Calculated properties

Compound, Space group, System, Method, Remark, Highest Γ-point phonon frequency [cm^-1], measured
tetragonal FeSi2, -, -0.8% (001) biaxial strain, PET-OMat-S (machine-learned potential), without LO-TO splitting, 535, -
ordered AgTe0.25S1.75, "P1, triclinic", -, GGA-PBEsol, without LO-TO splitting, 428, -
Sr2ScSbO6, R-3, -, SevenNet-0+D3(BJ) (machine-learned potential), without LO-TO splitting, 754, -
PtPbBiO6, "P312, trigonal", -, r2SCAN meta-GGA, without LO-TO splitting, 562, -
Pb3Mg3Se5Te, "P3m1, trigonal", in the unit cell of Cd3Mg3Se5Te, MACE-MPA-0 (machine-learned potential), without LO-TO splitting, 314, -
SrGaPO, P3m1, -, MACE-MPA-0 (machine-learned potential), without LO-TO splitting, 502, -
As2S2Se, "R-3m, rhombohedral", in the unit cell of Sb2S2Se, DFT-LDA, without LO-TO splitting, 254, -
Zn2SeCl2, "P-3m1, trigonal", -, HSE06+D3, without LO-TO splitting, 265, -
BaSiO3, R-3m, "-4.5% uniaxial strain along [1-100], other dimensions held", r²SCAN+D4, without LO-TO splitting, 839, -
V3B4, "Immm, orthorhombic", uniaxial strain ∥ [100]: +2%, GGA-PBEsol, without LO-TO splitting, 913, -
ordered Si0.5Ge0.5, "P-6m2, hexagonal", shear strain of +3.6% between the [0001] and [11-20] directions, Tersoff (force field), without LO-TO splitting, 502, "Si0.5Ge0.5 (diamond-type random alloy, Fd-3m): highest zone-centre phonon 490 cm⁻¹ (film, 300 K, Raman scattering)"
ordered AlP0.75As0.25, "I-42m, tetragonal", uniaxial strain ∥ [001]: +1.2%, r2SCAN meta-GGA, without LO-TO splitting, 433, -
VClBr3, Pmn21, at 3 GPa, r²SCAN+D3(BJ), without LO-TO splitting, 479, -
GaAlB2Sb4, "Pmm2, orthorhombic", +3% (001) biaxial strain, GGA-PBEsol, without LO-TO splitting, 488, -
MnSi2, "Fm-3m, cubic", -, GGA-PBEsol, without LO-TO splitting, 330, -
ScAgSe2, R3m, -, r2SCAN meta-GGA, without LO-TO splitting, 280, -
TaMoVCrC2, "P4mm, tetragonal", uniaxial strain ∥ [110]: +1%, r2SCAN meta-GGA, without LO-TO splitting, 710, -
K2YO6Cl, "Fm-3m, cubic", -, GGA-PBEsol, doubtful: two programs disagree under PBEsol; without LO-TO splitting, 716, -
AlAsSiSe, "P3m1, trigonal", -, MACE-MPA-0+D3(BJ) (machine-learned potential), without LO-TO splitting, 460, -
MgCd2Zn2Se5, "I-4m2, tetragonal", in the unit cell of MgHg2Zn2Se5, r2SCAN meta-GGA, without LO-TO splitting, 318, -
Y4Al3GaO12, "P-1, triclinic", -, HSE06 hybrid DFT, without LO-TO splitting, 727, -
HfSi3C4, "Amm2, orthorhombic", in the unit cell of TiSi3C4, r2SCAN meta-GGA, without LO-TO splitting, 918, -
NbZn2Ga, P4/mmm, -2.25% uniaxial strain along [100], r2SCAN meta-GGA, without LO-TO splitting, 261, -
Ba3La, "Fm-3m, cubic", -, WC, without LO-TO splitting, 79, -